First-principles data

GGA-PBEsol predicts that a two-dimensional crystal of ordered In0.5Ga0.5Se (remark: doubtful) has an ionization potential of 6.1 eV.
r2SCAN+D4 predicts that the (11-20) surface of NaBiSSe [R3m] (6.1 Å film) has an ionization potential of 4.8 eV.
r²SCAN gives a two-dimensional crystal of ordered Sn0.25Ge0.75S0.5Se1.5 (remark: doubtful) an ionization potential of 5.9 eV.
revPBE predicts that a (010)-oriented surface of ordered PbZr0.5Ti0.5O3 [Amm2, #38] (16.0 Å film) has an ionization potential of 5.3 eV.
r²SCAN gives the (010) surface of In2GaP2As [Imm2] (6.1 Å film) an ionization potential of 5.0 eV.
optB86b-vdW gives a two-dimensional crystal of ordered In0.5Ga0.5S0.5Se0.5 [R3m, #160] (3 layers) an ionization potential of 5.8 eV.
r2SCAN+D3(BJ) predicts that a (100)-oriented surface of Cd2ZnSSe2 [I-4m2, #119] (6.3 Å film) has an ionization potential of 5.8 eV.
r2SCAN+D3(BJ)-ATM predicts that a (11-20)-oriented surface of titanium dioxide [P6222, #180] (9.5 Å film) has an ionization potential of 7.6 eV. As measured, TiO2 (phase not stated) has an ionisation energy of 7.3 eV.
HSEsol predicts that a (11-20)-oriented surface of MgZn2S3 [R3m, #160] (3.8 Å film) has an ionization potential of 7.2 eV.
HSE06@PBE predicts that a (010)-oriented surface of monoclinic sodium hydroxide (5.1 Å film) has an ionization potential of 5.6 eV.
GGA-PBEsol gives a (11-20)-oriented surface of ordered In0.5Al0.5N [P3m1, #156] (5.0 Å film) an ionization potential of 5.2 eV.
PBE0@PBE gives a (11-20)-oriented surface of ordered AlP0.5Sb0.5 [R3m, #160] (4.1 Å film) an ionization potential of 6.3 eV.
GGA-PBE predicts that a (100)-oriented surface of t-zirconia (5.4 Å film) has an ionization potential of 5.0 eV.
LDA gives a two-dimensional crystal of WSSe [R3m, #160] (2 layers) (remark: doubtful) an ionization potential of 4.8 eV.
r²SCAN predicts that a film, in (001) orientation, of Rb2CaH4 (about 15 Å thick, with F for the outermost H) has an ionization potential of 3.9 eV.
r²SCAN predicts that a (100)-oriented surface of ordered Cd0.6Hg0.4Se0.2Te0.8 [I-4m2, #119] (4.6 Å film) has an ionization potential of 5.5 eV.
GGA-PBE gives a (11-20)-oriented surface of MgTiNi2Bi2 [R3m, #160] (4.3 Å film) an ionization potential of 3.9 eV.
revPBE+D3(BJ) predicts that a two-dimensional crystal of tetragonal bismuth oxyiodide [P4/nmm, #129] (3 layers) has an ionization potential of 6.5 eV.
LDA gives the (0001) surface of alpha-Ga2O3 [R-3c] (9.1 Å film) an ionization potential of 7.2 eV.
PBE+D3(BJ) gives a (11-20)-oriented surface of hexagonal zinc sulfide (7.7 Å film) an ionization potential of 6.3 eV. In the lab, ZnS (phase not stated) shows an ionisation energy of 7.5 eV.
HSE06@PBE predicts that a (001)-oriented surface of Li2HOI [Pnma, #62] (6.5 Å film) has an ionization potential of 6.7 eV.
LDA gives a two-dimensional crystal of In3Se2S [Cm, #8] (1 layer) an ionization potential of 6.1 eV.
HSE gives the (001) surface of CdO [Fm-3m] (11.8 Å film) an ionization potential of 5.7 eV.
GGA-PBEsol gives a (110)-oriented surface of zinc-blende gallium antimonide [F-43m, #216] (13.0 Å film) an ionization potential of 4.5 eV. Experiment gives it an ionisation energy of 4.91 eV ((110) face).
r2SCAN+D4 predicts that a sheet of skippenite (Bi2Se2Te) [R-3m] (2 layers) has an ionization potential of 5.7 eV.
LDA gives a two-dimensional crystal of Bi3SbTe6 [Pm, #6] (2 layers) an ionization potential of 5.3 eV.
PBE+D3 gives the (100) surface of Ga2AlP3 [Imm2] (11.7 Å film) an ionization potential of 5.5 eV.
GGA-PBEsol gives the (11-20) surface of MgZrO3 [R3c] (5.3 Å film) an ionization potential of 6.1 eV.
r²SCAN gives the (110) surface of InAl2N3 [Cmc21] (9.8 Å film) an ionization potential of 5.5 eV.
GGA-PBE gives a (010)-oriented surface of ordered Hf0.5Zr0.5O2 [Pc, #7] (15.9 Å film) an ionization potential of 7.2 eV.
PBE+D3 predicts that the (001) surface of α-cristobalite SiO2 [P41212] (5.3 Å film) has an ionization potential of 7.8 eV. Experimentally, SiO2 (amorphous) has an ionisation energy of 9.4 eV.
LDA predicts that a sheet of Sb2Te3 [Pnma] (1 layer) has an ionization potential of 5.0 eV.